DFT results

| Crystal | Space group | Case | Method | Mean atomic volume [Å³/atom] | experiment |
|---|---|---|---|---|---|
| trigonal ordered CdS0.75Se0.25 | No. 156 | - | PBEsol | 25.7 | - |
| cubic LiCu3ZrTe4 (lithium copper zirconium telluride) | No. 215 | - | PET-OMat-S (machine-learned potential) | 26.5 | - |
| monoclinic TaSb2BiO10 | No. 8 | external pressure of 8 GPa | r²SCAN | 12.9 | - |
| tetragonal zinc nitride fluoride (Zn2NF) | No. 141 | - | PBEsol | 11.1 | - |
| Pd3ZnO6 | Cmmm | - | r²SCAN | 11.0 | - |
| cubic perovskite ScRh3B | - | - | r²SCAN | 13.7 | volume 13.56 Å³/atom (diffraction) |
| monoclinic C8H18N2S4 | No. 12 | - | HSE06+D3 | 11.1 | - |
| trigonal Mg2TaSe3 (magnesium tantalum selenide) | No. 164 | - | SevenNet-0 (machine-learned potential) | 19.1 | - |
| orthorhombic Ag-Al compound Ag2Al | No. 62 | - | EAM (force field) | 16.8 | - |
| rhombohedral ordered Cd0.75Hg0.25S0.5Se0.5 | No. 160 | +0.8% (11-20) biaxial strain | r²SCAN | 27.5 | - |
| orthorhombic Ti-Nb-W-Cu compound Ti4NbW3Cu4 | No. 42 | - | r²SCAN | 14.8 | - |
| 4H-zinc sulfide | No. 186 | uniaxial strain ε = +1% along [0001] | Stillinger-Weber (force field) | 19.8 | unstrained ZnS (4-layer polytype, P63mc): volume 19.81 Å³/atom (diffraction) |